Al4PAs3 (Pmm2)
functional: AM05
remark: doubtful
hole mass (harmonic mean over directions): 0.284 m_e

Zr6PtSb2 (P-62m)
functional: SevenNet-l3i5 (machine-learned potential)
volume: 22.3 Å³ per atom

ilmenite-type NiTiO3, -1% uniaxial strain along [0001]
functional: B3LYP
remark: not the ground state
net magnetic moment: 0.40 μB per atom
measured: unstrained NiTiO3 (R-3): saturation moment per atom = 0.446 μB (in a saturating field, 1.5 K, pulsed-field magnetisation)

chalcopyrite AgInS2 (I-42d, tetragonal), +2% uniaxial strain along [100]
functional: DFT-PBEsol
theoretical smallest direct gap: 0.246 eV
measured: unstrained AgInS2 (chalcopyrite, I-42d): band gap = 1.9 eV

Y2SSe2 (Immm, orthorhombic), on the lattice of Sc2SSe2
functional: DFT-HSE06
theoretical band gap: 1.11 eV

Ir3Pt (P4/mmm, tetragonal)
functional: HISS
density of states within about 0.2 eV of the Fermi level: 0.674 states/eV per atom
mean Fermi velocity: 7.196 10⁵ m/s

ordered Rb0.5Na0.5Br (P4/nmm, tetragonal)
functional: DFT-HSE06
formation energy: -1.77 eV per atom

Hf4NiAl (I422, tetragonal)
functional: DFT-HSE06
remark: without LO-TO splitting
highest zone-center phonon frequency: 338 cm⁻¹

ordered Mg0.5Zn0.5Y (P4/mmm, tetragonal)
functional: DFT-PBEsol
resistivity times mean free path, ρλ (mean over directions): 16.72 10⁻¹⁶ Ω m²
resistivity times mean free path, ρλ (in the basal plane): 21.85 10⁻¹⁶ Ω m²
resistivity times mean free path, ρλ (along c): 11.38 10⁻¹⁶ Ω m²
Poisson's ratio (Hill average): 0.267
longitudinal speed of sound in a polycrystal: 4.385 km/s
transverse speed of sound in a polycrystal: 2.473 km/s

MoCr7 (I4/mmm)
functional: DFT-HSE06
volume: 11.7 Å³ per atom

Pb2SnS2Te (P-3m1, trigonal)
functional: MACE-MPA-0 (machine-learned potential)
remark: without LO-TO splitting
highest zone-center phonon frequency: 229 cm⁻¹

FeNi5 (P4/mmm)
functional: r2SCAN-L
net magnetic moment: 0.98 μB per atom

BaF2 (P-62m, hexagonal)
functional: DFT-PBEsol
energy relative to the fluorite structure: 36.93 meV/atom

Mg2Zn3S3Te2 (R3m, rhombohedral)
functional: DFT-r2SCAN
lowest optical phonon at the zone centre (negative if imaginary): 29.78 cm⁻¹

Hf2Ta3WC6 (P-3m1, trigonal)
functional: AM05
theoretical band gap: 0.00 eV

Mg2ScTaO6 (R3), +1.5% biaxial strain in the (0001) plane
functional: HSEsol
theoretical band gap: 5.99 eV